Computed values

tetragonal Cd2SSe (space group P-4m2), under uniaxial strain of +2% in the [001] direction by GGA-PBEsol -> electron effective mass 0.07 m_e
trigonal YGaN2 (yttrium gallium nitride) (space group P3m1), (0001) biaxial strain, ε = -2% by GGA-PBE -> electron effective mass 0.15 m_e
trigonal LaYO3 (lanthanum yttrium oxide) (space group P3m1), pressure: 1.5 GPa by LDA -> electron effective mass 0.98 m_e
wurtzite BAs (space group P63mc) by GGA-PBEsol -> electron effective mass 0.31 m_e
chalcopyrite AgGaTe2 by GGA-PBEsol (remark: doubtful: the gap is so narrow that the bands may be inverted) -> electron effective mass 0.03 m_e
trigonal ZnSiN2 (space group P3m1), (10-10) biaxial strain, ε = +2% by GGA-PBE -> electron effective mass 0.19 m_e
tetragonal GePbC2 (space group P-4m2) by GGA-PBEsol -> electron effective mass 0.06 m_e
ceria (CeO2) (space group Fm-3m), pressure: 5 GPa by GGA-PBEsol (remark: doubtful) -> electron effective mass 2.98 m_e
trigonal CaMg2Sb2 (calcium magnesium antimonide) (space group P-3m1), pressure: 2 GPa by LDA -> electron effective mass 0.29 m_e
wurtzite ZnO (space group P63mc), (0001) biaxial strain, ε = +1.5% by PW91 -> electron effective mass 0.15 m_e [expt.: unstrained ZnO (P63mc): electron mass = 0.24 m_e (298 K)]
Na3LiH4 (space group Pm-3m) by MS2 -> electron effective mass 0.63 m_e
tetragonal InGaAl2N4 (indium gallium aluminum nitride) (space group P-42m) by LDA -> electron effective mass 0.22 m_e
cubic Rb2S by MS2 -> electron effective mass 0.37 m_e
cubic CsGeBr3 (space group Pm-3m), on the lattice of CsCdBr3 by GGA-PBE -> electron effective mass 0.14 m_e
calcite-type NaNO3, pressure: 5 GPa by LDA -> electron effective mass 2.72 m_e
akimotoite (MgSiO3) (space group R-3) by GGA-PBEsol -> electron effective mass 0.39 m_e
tetragonal BaTe3 (barium telluride) (space group P-421m), keeping the BaSe3 lattice by SCAN (remark: doubtful: this method may have relaxed the cell to another structure than the given one) -> electron effective mass 0.22 m_e
tetragonal CaC2 (calcium carbide) (space group I4/mmm) by GGA-PBE -> electron effective mass 0.46 m_e
cubic BaCl2 (space group Fm-3m), pressure: 2 GPa by GGA-PBEsol -> electron effective mass 0.85 m_e
sphalerite (ZnS), (001) biaxial strain, ε = +1.5% by optB88-vdW -> electron effective mass 0.16 m_e [expt.: unstrained ZnS (F-43m): electron mass = 0.2 m_e (infrared cyclotron resonance in pulsed fields)]
wurtzite AlN (space group P63mc), (0001) biaxial strain, ε∥ = +4.5%, ε⊥ = 0 by LDA (VWN) -> electron effective mass 0.27 m_e
tetragonal AlIn2P2As (space group I-4m2) by GGA-PBE -> electron effective mass 0.07 m_e
fluorite CdF2 (space group Fm-3m), at 2.5 GPa by PBE+SOC -> electron effective mass 0.38 m_e [expt.: CdF2 (Fm-3m) at ambient pressure: electron mass = 0.4 m_e]
cubic Tl3TaO4 (thallium tantalum oxide) (space group I-43m) by LDA -> electron effective mass 0.46 m_e
tetragonal AlB2N3 (space group I-4m2) by MS2 -> electron effective mass 0.43 m_e
antifluorite Li2Se by AM05 -> electron effective mass 0.38 m_e
tetragonal B3N2P (space group I-4m2) by AM05 -> electron effective mass 0.41 m_e
tetragonal Al2AsSb (space group P-4m2), (001) biaxial strain, ε∥ = +1.5%, ε⊥ = 0 by PBE+D3(BJ) -> electron effective mass 0.11 m_e
Na2Te (space group Fm-3m), -2.4% biaxial strain in the (001) plane by WC -> electron effective mass 0.22 m_e
cubic CsK3Cl4 (cesium potassium chloride) (space group Pm-3m) by GGA-PBE -> electron effective mass 0.46 m_e
magnesite (MgCO3) (space group R-3c) by GGA-PBEsol -> electron effective mass 1.18 m_e
Mg2SiO4 (space group Fd-3m), at 5 GPa by BLYP -> electron effective mass 0.41 m_e